1. MnFe₂Co₃Ni₆ (Pmm2, orthorhombic): PET-OMat-S (machine-learned potential) Hill shear modulus 87.79 GPa, polycrystalline Young's modulus (Hill) 226.4 GPa, ν (Hill average) 0.289, longitudinal sound velocity vl (polycrystalline) 5.839 km s⁻¹, transverse wave speed cT in a polycrystalline solid 3.178 km s⁻¹, ΘD (elastic) 473.5 K
2. MnFeP2S6 (C2), +2.25% uniaxial strain along [010], other dimensions held: rev-vdW-DF2 average DOS within approximately ±0.2 eV of the Fermi level 0.699 states/eV per atom, spin polarization around the Fermi energy -9.87 %, highest spin moment of any atom 3.971 μ_B, energy difference ΔE with respect to the unstrained lattice 2.482 meV per atom, σ (uniaxial, tension positive) 1.993 GPa
3. Ge₂ZrSnO₆ (R3m, rhombohedral), pressure: 3 GPa: HSE06@PBE calculated minimum direct band gap 4.180 eV
4. CaBi3 (Pm-3m): PET-MAD-S 1.6 (machine-learned potential) K0 49 GPa
5. MgSnN₂ (magnesium tin nitride) (P3m1, trigonal): PET-OMat-S (machine-learned potential) second-order elastic constant C44 49.82 GPa, ν (Hill average) 0.274, longitudinal sound velocity vl (polycrystalline) 6.221 km s⁻¹, transverse wave speed cT in a polycrystalline solid 3.472 km s⁻¹, ΘD (elastic) 472.4 K
6. SnPbSi₂Ge₄ (I4̄, tetragonal), +1% (001) biaxial strain: DFT-r2SCAN lattice parameter a 5.943 Å, unit-cell parameter c 11.54 Å, crystallographic density Dx 5.481 g/cm³, mean nearest-neighbor separation 2.486 Å, minimum first-shell distance around Si 2.417 Å, longest Si–X distance (X = first-shell neighbor) 2.426 Å
7. SrNbPS₆ (P312, trigonal), in the unit cell of SrNbSbS₆: DFT-r2SCAN (remark: doubtful) average DOS within approximately ±0.2 eV of the Fermi level 0.123 states/eV per atom
8. Ga (Cmce), at 4 GPa: DFT-PBE average DOS within approximately ±0.2 eV of the Fermi level 0.202 states/eV per atom, mean Fermi speed 7.802 10⁵ m/s
9. Pd₃Fe (I4/mmm, tetragonal): MEAM (force field) (remark: without LO-TO splitting) ω_max(Γ) 195 cm-1
10. YAuIn (P6̄2m, hexagonal): DFT-PBE (remark: doubtful) average DOS within approximately ±0.2 eV of the Fermi level 0.371 states/eV per atom
11. WMoO6 (P4mm): DFT-PBEsol (remark: doubtful) minimum first-shell distance around O 1.717 Å
12. NiO, sheet: DFT-PBEsol average DOS within approximately ±0.4 eV of the Fermi level 0.802 states/eV per atom
13. Eu₃Ga₂As₄ (C2/c, monoclinic): PBE+U lattice parameter a 13.53 Å, cell parameter along the b axis 10.54 Å, unit-cell parameter c 6.822 Å, conventional unit-cell parameter β 91.00 °
14. NaAu3S2 (C2/m): DFT-PBE ΔHf -0.24 eV atom⁻¹
15. SnSiO4 (Pmn21): DFT (LDA) calculated band gap 1.97 eV
16. ZrTe₂ (zirconium ditelluride) (Pa3̄, cubic): PBE+D3(BJ) ΔHf -0.59 eV atom⁻¹; vs experimental value: ZrTe2 (P-3m1): formation enthalpy = -294.1 kJ/mol (powder, 298.15 K, fluorine combustion calorimetry)